PBE+U predicts that GdCo9Ge4 (space group I4/mcm, no. 140) has a largest single-site spin moment (m_max) of 6.940 Bohr magnetons.
PBE+U predicts that GdNi2B2 (space group C2/c, no. 15) has a largest single-site spin moment (m_max) of 6.900 Bohr magnetons.
PBE+U gives ScFeF5 (space group Cmcm) a largest single-site spin moment (m_max) of 3.790 Bohr magnetons.
PBE+U gives Ca3PtVO6 (space group R-3c, no. 167) a largest single-site spin moment (m_max) of 2.620 Bohr magnetons.
DFT-r2SCAN predicts that RbMn7O12 (space group Im-3, no. 204) has a largest single-site spin moment (m_max) of 3.850 Bohr magnetons.
Measurements on unstrained CrVO4 (Cmcm) find an ordered moment of 2.1 μB (for Cr, 4.2 K). SCAN gives CrVO4-III (-1.5% [001] uniaxial strain) a largest single-site spin moment (m_max) of 2.761 Bohr magnetons.
In the lab, KCrS2 (R-3m) shows an ordered moment of 3.04 μB (powder, for Cr, neutron diffraction). TPSS predicts that O3-KCrS2 (in the ferromagnetic phase) has a largest single-site spin moment (m_max) of 2.877 Bohr magnetons.
Experimentally, FeS (hexagonal) has an ordered moment of 4 μB (for Fe, neutron diffraction). DFT (LDA) gives FeS (space group P6_3/mmc, no. 194) (remark: doubtful) a largest single-site spin moment (m_max) of 0.000 Bohr magnetons.
DFT-r2SCAN gives Na2CoV2O7 (space group P-42_1m, no. 113) a largest single-site spin moment (m_max) of 2.620 Bohr magnetons.
DFT-r2SCAN gives Ni2P3O10 (space group P2_1/m, no. 11) a largest single-site spin moment (m_max) of 1.840 Bohr magnetons.
PBE0 predicts that Na2FeO3 (space group Cmc2_1, no. 36) ((001) in-plane biaxial strain of +1%) has a largest single-site spin moment (m_max) of 3.289 Bohr magnetons.
PBE+U gives GdNi4Si2 (space group P4_2/mnm, no. 136) a largest single-site spin moment (m_max) of 6.910 Bohr magnetons.
PBE+U gives CaCr2F10 (space group C2, no. 5) a largest single-site spin moment (m_max) of 2.020 Bohr magnetons.
PBE+U predicts that CoZnO2 (space group R-3m, no. 166) (R-3m before relaxation) (remark: not the ground state) has a largest single-site spin moment (m_max) of 2.643 Bohr magnetons.
In the lab, unstrained LiFePO4 (olivine, orthorhombic, Pnma) shows an ordered moment of 4.09 μB (for Fe, quoted from earlier work). BLYP predicts that LiFePO4 (space group Pnma, no. 62) (+1% [100] uniaxial strain) (remark: not the ground state) has a largest single-site spin moment (m_max) of 3.609 Bohr magnetons.
PBE+U gives KLaCrO3 (space group C2) a largest single-site spin moment (m_max) of 3.364 Bohr magnetons.
In experiments on unstrained FeP (Pnma), the ordered moment is 0.46 μB (for Fe, 4.2 K, Fe I site). vdW-DF-C09 predicts that MnP-type FeP ((010) in-plane biaxial strain of +2%) has a largest single-site spin moment (m_max) of 0.586 Bohr magnetons.
DFT-HSE06 gives BaFe2HfO6 (space group P4/mmm, no. 123) a largest single-site spin moment (m_max) of 3.890 Bohr magnetons.
In the lab, unstrained CuSe2O5 (monoclinic, C2/c) shows an ordered moment of 0.52 μB (single crystal, for Cu, 6 K, single-crystal neutron diffraction). rev-vdW-DF2 predicts that CuSe2O5 (space group C2/c, no. 15) ((010) in-plane biaxial strain of +1.5%) (remark: not the ground state) has a largest single-site spin moment (m_max) of 0.571 Bohr magnetons, a strain energy per atom of 0.508 meV per atom and an average in-plane stress (tensile positive) of 0.608 GPa.
DFT-PBE predicts that Sc5Cr2In4 (space group Pbam, no. 55) has a largest single-site spin moment (m_max) of 2.870 Bohr magnetons.
DFT-r2SCAN gives Na2AgMnO3 (space group P4_2/mnm, no. 136) a largest single-site spin moment (m_max) of 3.510 Bohr magnetons.
HSE03 gives Cs2MnCl6 (space group Fm-3m) a largest single-site spin moment (m_max) of 3.238 Bohr magnetons.
As measured, CrN (NaCl type) at ambient pressure has an ordered moment of 2.4 μB (for Cr, low temperature, neutron diffraction). DFT-HSE06 predicts that CrN (space group I4/mmm) (at 5 GPa) has a largest single-site spin moment (m_max) of 2.660 Bohr magnetons.
vdW-DF-C09 predicts that Sn7CuO8 (space group Cm, no. 8) (remark: doubtful: the run may have ended in a false, metastable or unconverged electronic or spin state) has a largest single-site spin moment (m_max) of 0.000 Bohr magnetons.